HISS gives a two-dimensional crystal of CoTeMoO₆ a calculated largest energy gap near the Fermi level of 4.375 eV, a calculated ε(lowest unoccupied) − ε(highest occupied) of 4.375 eV and a largest atomic spin magnetic moment of 2.728 Bohr magnetons.
WC predicts that orthorhombic Na₂FeSe₂ in Ibam (remark: not the ground state) has a calculated largest energy gap near the Fermi level of 0.332 eV and a calculated ε(lowest unoccupied) − ε(highest occupied) of 0.332 eV.
DD-RSH-CAM gives a neutral Te-on-S antisite (site 1 of 2) in Hf3S5Te in P31m (27-atom cell) a calculated largest energy gap near the Fermi level of 1.163 eV and a calculated ε(lowest unoccupied) − ε(highest occupied) of 1.163 eV.
GGA-PBEsol gives a neutral Na vacancy in Na2GeO3 in Cm (36-atom cell) (remark: doubtful: it relaxed to a cell whose proportions differ from the given one's by over 8%) a calculated largest energy gap near the Fermi level of 3.092 eV and a calculated ε(lowest unoccupied) − ε(highest occupied) of 0.000 eV.
PBE0 predicts that P substituting for S (site 1 of 3) in Ba2TeS4 in P21/m (1 in 16) (remark: doubtful) has a calculated largest energy gap near the Fermi level of 1.516 eV.
HSE gives tetragonal MgSnN₂ (magnesium tin nitride) in I4̄2d a calculated largest energy gap near the Fermi level of 2.193 eV and a calculated ε(lowest unoccupied) − ε(highest occupied) of 2.193 eV. As measured, MgSnN2 (alloy, Fm-3m) has a band gap of 2.3 eV.
HISS predicts that zinc-blende CdS in F-43m has a calculated largest energy gap near the Fermi level of 2.569 eV and a calculated ε(lowest unoccupied) − ε(highest occupied) of 2.569 eV. When it is measured, the band gap is 2.53 eV (zincblende).
HSE gives monoclinic Pb₂CdSeTe₂ in C2/m a calculated largest energy gap near the Fermi level of 0.638 eV and a calculated ε(lowest unoccupied) − ε(highest occupied) of 0.638 eV.